Computed values

When Mg substituting for Ta in TaB2 (space group P-3m1) (1 in 18) is calculated with HSE06 (remark: doubtful: it includes the strain energy of another functional's geometry), the substitutional energy is 0.5 eV.
When a W-for-Nb substitution (W_Nb) in Zr4NbAu3 (space group P4/mmm) (1 in 4) is calculated with HSE06, the DOS within ~0.4 eV of EF is 0.875 states/eV per atom.
We ran PBEsol+D3(BJ) on the (11-20) Hg2ZnSe3 surface (space group P3m1) (8.4 Å film) and found that its theoretical band gap Eg is 0.9 eV.
We ran rVV10 on a P-for-S substitution (P_S) (site 1 of 8) in TaW2MoS8 (space group Cm) (1 in 32) (remark: doubtful: it relaxed to a cell whose proportions differ from the given one's by over 8%) and found that its DOS within ~0.4 eV of EF is 0.354 states/eV per atom.
When ordered Hf0.75Zr0.25Cl2 (space group Cm) is calculated with r²SCAN+D3(BJ), the mean atomic volume is 21 Å³/atom.
When the (110) Fe6PtPdNi2 surface (space group P4mm) (5.6 Å film) is calculated with HSEsol (remark: doubtful: it includes the strain energy of another functional's geometry), the γ_surf is 2.2 J/m^2.
When Ta4TiNb4 (space group Fmmm) is calculated with PBEsol, the DOS within ~0.4 eV of EF is 1.437 states/eV per atom, the maximum zone-centre phonon frequency ω_max of the modelled cell is 197.6 cm⁻¹ and the mixing energy relative to Ta5Nb4 and Ti5Nb4 in the Fmmm structure is 10.35 meV/atom.
We ran r²SCAN on Lu substituting for Ba (site 1 of 2) in BaTiO3 (space group C2221) (1 in 6) and found that its substitutional energy is 0.9 eV.
When a B-for-C substitution (B_C) in Mn3SnC (space group Pm-3m) (1 in 7) is calculated with PBEsol, the DOS within ~0.4 eV of EF is 0.828 states/eV per atom, the electron spin polarization in an energy window around EF is -30.67 %, the net spin magnetisation per cell is 22.35 μB and the highest spin moment of any atom is 1.059 μB.
When LiBa4B3N6 (space group Im-3m) is calculated with TPSS, the theoretical band gap Eg is 2.3 eV.
When a neutral missing Ga atom (v_Ga) (next to 3 N and 1 P) in Ga2Al3N2P3 (space group P1) (30-atom cell) is calculated with r²SCAN, the average nearest-neighbor outward relaxation at the defect site is 0.223 Å and the maximum change in position of a host atom is 0.415 Å.
We ran r²SCAN on a Sc-for-W substitution (Sc_W) in triclinic CuWO4 (1 in 4) (remark: not the ground state) and found that its substitutional energy is 1.6 eV.
Measurements on bulk PbSe0.5Te0.5 (alloy, Fm-3m) find a band gap of 0.3 eV (300 K, optical gap). We ran HSE06 on the (100) surface of Pb2SeTe (space group Pmn21) (4.5 Å film) and found that its theoretical band gap Eg is 1.8 eV.
When a F-for-O substitution (F_O) (site 3 of 3) in Sc6O5 (space group C2/m) (1 in 15) is calculated with PBEsol, the substitutional energy is 2.2 eV.
We ran LDA on the (10-10) hexagonal PdTe surface (14.4 Å film) and found that its vacuum work function is 5.1 eV.
We ran HSE06 on PdPtAuZn (space group I4/mmm) and found that its DOS within ~0.4 eV of EF is 0.236 states/eV per atom.
We ran MACE-MPA-0 (machine-learned potential) on a Li-for-Ag substitution (Li_Ag) in Au2Ag (space group I4/mmm) (1 in 9) and found that its substitutional energy is -1.0 eV.
We ran r²SCAN on a neutral He interstitial defect (He_i) in Y8PTe4Se3 (space group R-3m) (32-atom cell) and found that its maximum change in position of a host atom is 0.116 Å.
When Y3Zn2Si4 (space group C2/m) is calculated with r²SCAN, the formation enthalpy is -0.7 eV atom⁻¹.
When La5AgIn4 (space group P4/mmm) is calculated with PBEsol, the mean atomic volume is 29 Å³/atom.
When Cr substituting for Al in Fe3Al (space group Fm-3m) (1 in 8) is calculated with PBEsol+DMFT, the maximum long-time d-shell magnetic moment in the paramagnetic phase is 2.396 μB and the largest unscreened (instantaneous) d-shell local moment is 2.663 μB.
We ran PET-OMAD-S (machine-learned potential) on CsRbSr2Sb2 (space group P4mm) and found that its G_Hill is 6.44 GPa, its Young's modulus (Voigt–Reuss–Hill average) is 17.02 GPa, its mixing energy relative to RbSrSb and CsSrSb in the P4/nmm structure is 1.014 meV/atom, its ν_VRH is 0.322, its polycrystalline longitudinal sound velocity is 2.505 km s⁻¹ and its S-wave velocity of the polycrystalline material is 1.285 km s⁻¹.
We ran HSE06 on the (100) AgPbSeF surface (space group P4/nmm) (8.2 Å film) and found that its theoretical band gap Eg is 2.2 eV.
When the (100) RuCo2CuAl4 surface (space group I4/mmm) (5.9 Å film) is calculated with HSE03, the magnetic moment is 0.3 Bohr magnetons per atom.